First-principles data

## Pd2PtAu in P4/mmm, on the lattice of Pd2CoAu
PBEsol+SOC results
theoretical E_g: 0.0 eV

## Ga5P2Sb3 in Imm2, #44
DFT (r2SCAN) results
theoretical E_g: 0.5 eV
lab value: GaP0.40Sb0.60 (alloy, zinc blende, F-43m): band gap 1.04 eV (film, 300 K, spectroscopic ellipsometry)

## C15 TaV2, +1.6% biaxial strain in the (111) plane, other dimensions held
HISS results
theoretical E_g: 0.0 eV
lab value: unstrained TaV2 (C-15, Fd-3m): band gap 0 eV (a metal, no gap)

## PbS2Sr in R-3m, #166
DFT-LDA results
theoretical E_g: 1.6 eV

## MnP-type NiSi, +2.25% uniaxial strain along [010]
hybrid DFT (HSE06) results
theoretical E_g: 0.0 eV
lab value: unstrained NiSi (Pnma): band gap 0 eV (a metal, no gap)

## ScZnRhO4 in Imma, -0.75% biaxial strain in the (100) plane
GW (G0W0@PBE) results
theoretical E_g: 1.9 eV

## Cs3RbAu2AsP in Pm
PBEsol0 results
theoretical E_g: 2.0 eV

## Mg4SeTe3 in P-4m2, #115
TASK results
theoretical E_g: 4.2 eV

## O6Ru2Sr in P-31m, #162, +1.6% biaxial strain in the (10-10) plane, other dimensions held
hybrid DFT (HSE06) results
remark: doubtful: the cell isn't fully relaxed
theoretical E_g: 0.0 eV
lab value: unstrained O6Ru2Sr (P-31m): band gap 0.4 eV (single crystal, 10 K, Ru L3 RIXS)

## Cu2La2Sn in Immm, #71
HISS+SOC results
theoretical E_g: 0.0 eV

## GeHfTe in P4/nmm, #129
LAK results
theoretical E_g: 0.0 eV

## Al2Ga2N7Sc3 in R-3m, #166
DFT (PBEsol) results
theoretical E_g: 0.4 eV

## Hf2Sn in Cmmm, #65, +1% biaxial strain in the (100) plane
HSEsol results
theoretical E_g: 0.0 eV

## MgZr4Ag in P4/mmm
hybrid DFT (HSE06) results
theoretical E_g: 0.0 eV

## rock-salt TaC in Fm-3m, +0.8% biaxial strain in the (110) plane
N12 results
theoretical E_g: 0.0 eV

## BeCdSn2Bi4 in I-4
HISS+SOC results
theoretical E_g: 0.0 eV